{"compound": "Au1 I4 In1", "space_group": "C2/m", "system": "under 2 GPa", "method": "BLYP+D3", "remark": "doubtful: the gap is so narrow that the bands may be crossed or inverted", "computed lowest direct bandgap [eV]": 0.255}
{"compound": "CdHgTe2", "space_group": "P3m1", "system": "-2% uniaxial strain along [11-20]", "method": "r2SCAN", "average volume per atom [Å^3/atom]": 35.2}
{"compound": "S1 Se5 Zn6", "space_group": "P3m1", "method": "PBEsol", "remark": "without LO-TO splitting", "maximum zone-center phonon frequency (no LO-TO splitting) [cm-1]": 317}
{"compound": "TaW3Mo2N6", "space_group": "P3m1", "system": "+1.6% biaxial strain in the (0001) plane", "method": "PBEsol", "electronic DOS in a window of about ±0.4 eV centered on the Fermi energy [states/eV per atom]": 0.503, "E(ε) − E(0) [meV per atom]": 10.69, "mean in-plane normal stress in the tension-positive convention [GPa]": 10.44}
{"compound": "Cd7Ge", "space_group": "P4/mmm", "method": "r2SCAN", "density ρ [g/cc]": 8.275, "⟨dNN⟩ [Å]": 3.114, "a [Å]": 4.403, "length of lattice vector c [Å]": 8.896, "average of the 12 shortest interatomic distances from the Ge site [Å]": 3.120}
{"compound": "C2 Ge1 Si9", "space_group": "Pm", "system": "uniaxial strain ∥ [100]: +2%", "method": "PBEsol", "average volume per atom [Å^3/atom]": 16.4}
{"compound": "cassiterite (stannic oxide)", "system": "+1.5% biaxial strain parallel to (110), zero out-of-plane strain", "method": "GLLB-SC", "harmonic mean of the directional hole effective masses [m_0]": 1.612}
{"compound": "AlBN2", "space_group": "P3m1", "method": "PET-OMAD-S (machine-learned potential)", "remark": "without LO-TO splitting", "maximum zone-center phonon frequency (no LO-TO splitting) [cm-1]": 1022}
{"compound": "Ag1 Au2 Sn1", "space_group": "P-6m2", "system": "+0.8% (0001) biaxial strain", "method": "PBEsol", "electronic DOS in a window of about ±0.2 eV centered on the Fermi energy [states/eV per atom]": 0.505, "avg. Fermi velocity vF [10⁵ m/s]": 7.646, "E(ε) − E(0) [meV per atom]": 0.722, "mean in-plane normal stress in the tension-positive convention [GPa]": 0.703}
{"compound": "As2 Co1 Ir1 Sr1", "space_group": "P3₂21", "method": "PBE", "maximum local spin moment [μ_B]": 0.000}
{"compound": "C1 Cd4 Cl4", "space_group": "I4/mmm", "method": "PET-OMAD-S (machine-learned potential)", "remark": "without LO-TO splitting", "maximum zone-center phonon frequency (no LO-TO splitting) [cm-1]": 457}
{"compound": "NiAs-type PtSn", "space_group": "P6₃/mmc", "system": "uniaxial strain ∥ [11-20]: -1%", "method": "PBEsol", "length of lattice vector c [Å]": 5.445, "density ρ [g/cc]": 13.03, "⟨dNN⟩ [Å]": 2.731, "shortest Sn nearest-neighbour distance [Å]": 2.740, "maximum distance from Sn to its first-shell neighbors [Å]": 2.741, "average Poisson strain [%]": 0.393, "observed": "unstrained PtSn (NiAs type (B8), P63/mmc): a = 4.11, c = 5.44 Å; unstrained PtSn (niggliite, nickeline group, P63/mmc): density 13.18 g/cm³"}
{"compound": "beta-NiZn", "space_group": "Pm-3m", "system": "ε = -3.6% along [001], all other strain components zero", "method": "PBE", "computed band gap [eV]": 0.00}
{"compound": "C5 Si1", "space_group": "P3m1", "method": "PBE0", "computed lowest direct bandgap [eV]": 5.076}
{"compound": "TiNbWC3", "space_group": "P3m1", "method": "MACE-MPA-0 (machine-learned potential)", "G_VRH [GPa]": 169.2, "aggregate Young's modulus Y (VRH) [GPa]": 432.3, "single-crystal elastic constant C11 [GPa]": 541.3, "single-crystal elastic constant C12 [GPa]": 193.8, "single-crystal elastic constant C13 [GPa]": 239.0, "single-crystal elastic constant C33 [GPa]": 489.1}
{"compound": "Al5 As6 In1", "space_group": "Pmm2", "method": "optB88-vdW", "average electron effective mass [m_0]": 0.22}
{"compound": "InTaCl8", "space_group": "P2", "system": "+1.5% biaxial strain in the (010) plane", "method": "PET-OMat-S+D3(BJ) (machine-learned potential)", "average volume per atom [Å^3/atom]": 28.3}
{"compound": "CsCl-type caesium bromide", "method": "PBE", "ΔEf [eV/atom]": -1.84, "observed": "formation enthalpy -405.8 kJ/mol (298 K)"}
{"compound": "Co1 Fe2 Mn1", "space_group": "R-3m", "system": "uniaxial strain ∥ [11-20]: +2%", "method": "MACE-MPA-0 (machine-learned potential)", "average volume per atom [Å^3/atom]": 11.2}
{"compound": "InI3", "system": "sheet", "method": "PBE0@PBE", "computed lowest direct bandgap [eV]": 3.625}
{"compound": "Mo2SSe3", "space_group": "P-3m1", "system": "+1.5% biaxial strain in the (0001) plane", "method": "r2SCAN+rVV10", "average electron effective mass [m_0]": 0.64}
{"compound": "Y₂S₃ (yttrium sesquisulfide)", "system": "isolated sheet, same cell size and shape as Y₂Se₃", "method": "PBE", "⟨dNN⟩ [Å]": 2.717, "vertical height h between the lowest and highest atoms [Å]": 5.797, "average distance from the S site to its first coordination shell [Å]": 2.814}
{"compound": "MgLaYO4", "space_group": "I4mm", "method": "PBE", "computed band gap [eV]": 2.83}
{"compound": "Mo1 Nb1 O5", "space_group": "Amm2", "system": "-2.25% (001) biaxial strain", "method": "PBE", "electronic DOS in a window of about ±0.2 eV centered on the Fermi energy [states/eV per atom]": 0.290, "spin polarisation in the vicinity of the Fermi level [%]": -6.33}
{"compound": "Co1 Fe2 Rh1", "space_group": "Cmcm", "system": "+1.5% (001) biaxial strain", "method": "PET-OMat-S (machine-learned potential)", "average volume per atom [Å^3/atom]": 12.8}
{"compound": "Co1 Ni4 Si10", "space_group": "I4/m", "method": "r2SCAN", "ΔEf [eV/atom]": -0.39}
{"compound": "N2 Nb1 Ta1", "space_group": "P-6m2", "method": "LDA (VWN)", "remark": "doubtful: it includes the strain energy of another functional's geometry", "ΔE vs. P-62m order [meV per atom]": -0.607}
{"compound": "LuTmIn2", "space_group": "Fm-3m", "method": "LDA (VWN)", "net magnetic moment μ [μB/atom]": 0.29}
{"compound": "Fe4 Ni3 Pt1", "space_group": "Cmmm", "method": "MACE-MPA-0 (machine-learned potential)", "ΔEf [eV/atom]": -0.09}
{"compound": "3R-molybdenum(IV) sulfide", "system": "+1.5% (0001) biaxial strain", "method": "LDA", "remark": "without LO-TO splitting", "maximum zone-center phonon frequency (no LO-TO splitting) [cm-1]": 463, "observed": "unstrained MoS2 (P63/mmc): highest zone-centre phonon 470 cm⁻¹ (300 K, infrared reflectivity)"}
{"compound": "Rb2MnSnO3", "space_group": "Pnma", "method": "PBE+U", "a [Å]": 14.34, "unit-cell parameter b [Å]": 6.381, "length of lattice vector c [Å]": 7.488}
{"compound": "Bi₂S₃ (bismuth trisulfide)", "system": "isolated sheet", "method": "LDA (VWN)", "average electron effective mass [m_0]": 0.24}